Calculated properties

[HSE] Ba2TlNbO6 (space group R-3), +0.8% uniaxial strain parallel to [0001]: calculated smallest direct gap = 3.938 eV, energy relative to the unstrained cell = 0.496 meV/atom, uniaxial stress, positive in tension = 1.335 GPa
[optB86b-vdW] C40H60N2O6 (space group P-1), P = 1 GPa: calculated smallest direct gap = 1.204 eV; vs measured: C40H60N2O6 (P-1): optical gap 1.91 eV (film, optical absorption)
[TASK] HgZn5S5Se (space group P3m1): calculated smallest direct gap = 2.197 eV
[r²SCAN] Sr2CaBi2 (space group Cmc2_1) (remark: doubtful: it relaxed to a cell whose proportions differ from the given one's by over 8%): calculated smallest direct gap = 1.249 eV
[DFT-LDA] Na2CaHfTe4 (space group P2/m), +1% biaxial strain in the (010) plane: calculated smallest direct gap = 0.159 eV
[r²SCAN] KNaBeGeBr6 (space group R3): calculated smallest direct gap = 4.106 eV
[HSE] BaYAlO4 (space group I4mm), in the unit cell of BaLaAlO4: calculated smallest direct gap = 5.092 eV
[HSE06+D3(BJ)] HfSTe (space group P3m1): calculated smallest direct gap = 1.111 eV
[HSE12] cyclododecasulfur (S): calculated smallest direct gap = 3.751 eV
[HSE] MgPb4SSe4 (space group I4/m), P = 1.5 GPa: calculated smallest direct gap = 1.437 eV, hole mass (harmonic mean over directions) = 0.200 m_e
[HSE] SnGe3SSe3 (space group I4mm): calculated smallest direct gap = 0.692 eV, median energy of the optical transitions = 2.182 eV
[DD-RSH-CAM] KSrBi (space group P4/nmm): calculated smallest direct gap = 1.367 eV, median energy of the optical transitions = 3.541 eV
[rVV10] C4H6S4 (space group P21/c): calculated smallest direct gap = 0.922 eV
[HSE06@PBE] IrF3 (space group R-3c): calculated smallest direct gap = 3.104 eV
[HSE] tetragonal AgGaS2, +0.8% isotropic strain within the (110) plane: calculated smallest direct gap = 2.243 eV, hole mass (harmonic mean over directions) = 0.567 m_e, energy relative to the unstrained cell = 0.823 meV/atom, mean in-plane stress, positive in tension = 0.845 GPa; vs measured: unstrained AgGaS2 (I-42d): band gap 2.7 eV
[DD-RSH-CAM] C7H6N2 (space group P2_1): calculated smallest direct gap = 6.140 eV